C1 N3 Nb2 Zr2 [#65]; DFT-r2SCAN; electronic DOS in a window of about ±0.2 eV centered on the Fermi energy: 0.322 states/eV per atom
Ag1 H6 Rb2 Rh1 [#164]; HISS (remark: without LO-TO splitting); highest phonon wavenumber at q = 0 (without LO–TO splitting): 1880 cm^-1
In1 Mo1 Zr2 [#123]; DFT-PBEsol; frequency of the lowest Γ-point optical mode (negative values denote imaginary frequencies): 121.1 cm^-1; phonon-induced electrical resistivity parallel to the basal plane at 300 K: 29.86 micro-ohm cm; phonon-limited electrical resistivity ρc at 300 K: 47.47 micro-ohm cm; EPC constant λ: 0.542; electron MFP at 300 K: 5.200 nm
Al1 F6 Sc1 [#148]; OFR2; mixing enthalpy with respect to R-3c AlF3 and R-3c ScF3: -5.197 meV atom⁻¹
TaNb2N [C2/m]; DFT-PBEsol; bulk elastic modulus: 238 GPa
Mg2 N2 Ni1 [#12], -1.5% equibiaxial strain in (001); PET-MAD-S 1.6 (machine-learned potential); frequency of the lowest Γ-point optical mode (negative values denote imaginary frequencies): 137.7 cm^-1
KNaPb2Br6 [R3], +1.6% uniaxial strain along [1-100]; DFT-PBEsol (remark: without LO-TO splitting); highest phonon wavenumber at q = 0 (without LO–TO splitting): 145 cm^-1
C1 Ga1 Ti3 [#221]; WC; mean atomic volume: 14 Å³ per atom
Br2 Cl2 Ge1 Na2 [#65]; PBE0; theoretical direct gap Eg,dir: 4.570 eV
Se2 V1 [#194], with the lattice vectors of VS2; LDA (VWN); magnetization M: 0.0 μ_B/atom
Pb2 S1 Sn1 Te2 [#156], biaxially strained by +1.6% in the (0001) plane, cell otherwise fixed; vdW-DF3-opt2; strain energy: 4.598 meV atom⁻¹; mean in-plane stress σ∥ (positive = tensile): 1.508 GPa
Al1 B3 P4 [#8]; AM05; mean atomic volume: 14 Å³ per atom
Br2 I1 La1 [#36], under uniaxial strain of +2% in the [100] direction; rVV10 (remark: without LO-TO splitting); highest phonon wavenumber at q = 0 (without LO–TO splitting): 153 cm^-1
Hg2 S3 Te1 Zn2 [#156]; MACE-MPA-0 (machine-learned potential) (remark: without LO-TO splitting); highest phonon wavenumber at q = 0 (without LO–TO splitting): 294 cm^-1
Au1 N1 Pt1 Sr2 [#123]; PET-OMat-S (machine-learned potential); E_form: -0.7 eV per atom
Hg1 Se1 [#62]; rVV10 (remark: without LO-TO splitting); highest phonon wavenumber at q = 0 (without LO–TO splitting): 180 cm^-1 [experimental value: Hg1 Se1 (F-43m): highest zone-centre phonon = 133 cm⁻¹ (90 K, Raman scattering)]
Ru1 Ta5 [#65], under uniaxial strain of +1.5% in the [100] direction; DFT-r2SCAN; a-axis length: 4.719 Å; lattice parameter b: 13.66 Å; unit-cell edge length c: 3.206 Å; density: 16.17 g/cc; average nearest-neighbor distance ⟨dNN⟩: 2.757 Å; shortest Ru–X distance (X in the first shell): 2.725 Å
Ge1 Mg4 O8 Si1 [#156]; DFT-r2SCAN; effective mass of electrons: 0.43 m0
Ag2LaZn3 [P6/mmm]; DFT-r2SCAN; mean atomic volume: 19 Å³ per atom
Al1 Cu1 Fe1 [#129]; DFT-PBEsol; E_form: -0.2 eV per atom
Be1 Cu2 Sn1 Te4 [#82]; DFT-r2SCAN; a-axis length: 6.022 Å; unit-cell edge length c: 11.94 Å; density: 5.869 g/cc; average nearest-neighbor distance ⟨dNN⟩: 2.538 Å; mean nearest-neighbour (NN) distance of copper for a coordination number of 4: 2.579 Å
Cd1 Hg3 S5 Zn1 [#160]; HISS+SOC; theoretical band-gap energy: 1.3 eV
Zn2Ge2P3Sb [C2], -3.6% uniaxial strain along [010], other dimensions held; DFT-r2SCAN; strain energy: 10.70 meV atom⁻¹; uniaxial stress (tension positive): -4.440 GPa
Ba2 H7 Re1 [#8], -1.6% equibiaxial strain in (001); DFT-PBEsol (remark: without LO-TO splitting); highest phonon wavenumber at q = 0 (without LO–TO splitting): 2012 cm^-1
Li3Cl2At [Imm2], +2.4% biaxial strain in the (001) plane, other dimensions held; DFT-r2SCAN; theoretical band-gap energy: 3.8 eV
ZrNi3Si2 [P6/mmm]; DFT-HSE06 (remark: doubtful); E_form: -0.7 eV per atom
CuNb2Sb3 [P-4m2], +1.5% uniaxial strain along [001]; PET-MAD-S 1.6 (machine-learned potential); mean atomic volume: 20 Å³ per atom
Ba1 N2 Ti1 [#122]; DFT-PBEsol; single-crystal elastic constant C13: 81.49 GPa; single-crystal elastic constant C33: 100.7 GPa; single-crystal elastic constant C44: 35.36 GPa; Poisson's ratio (Voigt–Reuss–Hill average): 0.350; aggregate compressional wave velocity VP: 5.256 km/s; isotropic aggregate VS: 2.526 km/s
La1 S1 Se1 Y1 [#160]; DFT-r2SCAN; E_form: -2.3 eV per atom
Ba2Al3Ag [R-3m]; HSE03+SOC; electronic DOS in a window of about ±0.2 eV centered on the Fermi energy: 0.485 states/eV per atom
Ir1 Ru2 [#187]; PET-OMat-S (machine-learned potential); E_form: 0.0 eV per atom
Ca1 Ga1 Pd1 Sr1 [#38]; DFT-PBEsol; frequency of the lowest Γ-point optical mode (negative values denote imaginary frequencies): 80.89 cm^-1; EPC constant λ: 0.327; electron MFP at 300 K: 7.720 nm